DFT-HSE06 run on CaZnP (C2/m), +3% uniaxial strain along [010] finished: lattice constant a = 9.826 Å, lattice constant b = 4.195 Å, lattice constant c = 6.419 Å, density = 3.484 g/cm³, mean distance to the nearest neighbour = 2.638 Å, shortest distance from Ca to its first shell of neighbours = 2.878 Å
DFT-r2SCAN run on La2YO3 (P-3m1), +1.2% biaxial strain parallel to (0001) finished: lattice constant a = 3.556 Å, lattice constant c = 8.833 Å, density = 7.117 g/cm³, mean distance to the nearest neighbour = 2.450 Å, shortest distance from O to its first shell of neighbours = 2.361 Å, longest distance from O to its first shell of neighbours = 2.704 Å
DFT-PBEsol run on TaNb2C3 (P4/nmm) finished: lattice constant a = 3.141 Å, lattice constant c = 13.37 Å, density = 10.14 g/cm³, mean distance to the nearest neighbour = 2.210 Å
DFT-r2SCAN run on LiTlZrF6 (P312), +1.5% biaxial strain parallel to (0001) finished: lattice constant a = 5.496 Å, lattice constant c = 5.948 Å, density = 4.446 g/cm³, mean distance to the nearest neighbour = 2.113 Å, shortest distance from F to its first shell of neighbours = 2.019 Å, longest distance from F to its first shell of neighbours = 2.066 Å
r²SCAN+D3(BJ) run on 1T-VS2, ε_[11-20] = +1.2%, uniaxial finished: lattice constant a = 3.252 Å, lattice constant c = 5.682 Å, density = 3.646 g/cm³, mean distance to the nearest neighbour = 2.348 Å, shortest distance from V to its first shell of neighbours = 2.348 Å, longest distance from V to its first shell of neighbours = 2.360 Å [experiment: unstrained VS2 (P-3m1): a = 3.22 Å]
DFT-r2SCAN run on ScInW2O8 (P-3m1), at 8 GPa finished: lattice constant a = 5.689 Å, lattice constant c = 6.686 Å, density = 5.808 g/cm³, mean distance to the nearest neighbour = 1.859 Å, shortest distance from O to its first shell of neighbours = 1.743 Å, longest distance from O to its first shell of neighbours = 1.774 Å
DFT-HSE06 run on AgBiOSe (P4/nmm) finished: lattice constant a = 3.994 Å, lattice constant c = 9.512 Å, density = 9.014 g/cm³, mean distance to the nearest neighbour = 2.555 Å, shortest distance from Bi to its first shell of neighbours = 2.338 Å, longest distance from Bi to its first shell of neighbours = 2.338 Å
DFT-r2SCAN run on Mg3Hf2TiIr3Ga3 (Imm2), +2.4% biaxial strain in the (001) plane finished: lattice constant a = 4.571 Å, lattice constant b = 13.70 Å, lattice constant c = 6.124 Å, density = 10.94 g/cm³, mean distance to the nearest neighbour = 2.701 Å, shortest distance from Mg to its first shell of neighbours = 2.649 Å
DFT-HSE06 run on NaAg4Br5 (I4/mmm), -0.8% biaxial strain in the (001) plane finished: lattice constant a = 4.110 Å, lattice constant c = 29.50 Å, density = 5.693 g/cm³, mean distance to the nearest neighbour = 2.906 Å, shortest distance from Ag to its first shell of neighbours = 2.906 Å, longest distance from Ag to its first shell of neighbours = 2.956 Å
DFT-r2SCAN run on ScPt2Zn (Fmmm) finished: lattice constant a = 5.799 Å, lattice constant b = 5.801 Å, lattice constant c = 7.433 Å, density = 13.30 g/cm³, mean distance to the nearest neighbour = 2.767 Å, mean distance from Zn to its 12 nearest neighbours = 2.812 Å
DFT-r2SCAN run on Ba2ScSnO6 (Fm-3m) finished: lattice constant a = 8.317 Å, density = 6.170 g/cm³, mean distance to the nearest neighbour = 2.241 Å
DFT-r2SCAN run on stannite Cu2ZnGeS4 finished: lattice constant a = 5.281 Å, lattice constant c = 10.62 Å, density = 4.409 g/cm³, mean distance to the nearest neighbour = 2.274 Å [experiment: a = 5.34 Å, density = 4.354 g/cm³ (stannite, 300 K, X-ray)]
DFT-HSE06 run on Pb2SeTe (P4/nmm), +0.8% biaxial strain parallel to (001) finished: lattice constant a = 4.532 Å, lattice constant c = 12.68 Å, density = 7.918 g/cm³, mean distance to the nearest neighbour = 3.099 Å, shortest distance from Te to its first shell of neighbours = 3.206 Å, longest distance from Te to its first shell of neighbours = 3.304 Å
DFT-r2SCAN run on W3VCN (Imm2), +1.5% biaxial strain parallel to (010) finished: lattice constant a = 4.279 Å, lattice constant b = 4.226 Å, lattice constant c = 7.986 Å, density = 14.46 g/cm³, mean distance to the nearest neighbour = 2.090 Å, shortest distance from C to its first shell of neighbours = 2.102 Å
DFT-r2SCAN run on V3Cr2W7 (Immm), +3.6% biaxial strain in the (100) plane finished: lattice constant a = 4.191 Å, lattice constant b = 6.359 Å, lattice constant c = 13.47 Å, density = 14.29 g/cm³, mean distance to the nearest neighbour = 2.621 Å, shortest distance from Cr to its first shell of neighbours = 2.617 Å
DFT-r2SCAN run on Be2Zn3SSe4 (R3m) finished: lattice constant a = 3.826 Å, lattice constant c = 47.07 Å, density = 4.694 g/cm³, mean distance to the nearest neighbour = 2.300 Å, shortest distance from Be to its first shell of neighbours = 2.222 Å, longest distance from Be to its first shell of neighbours = 2.315 Å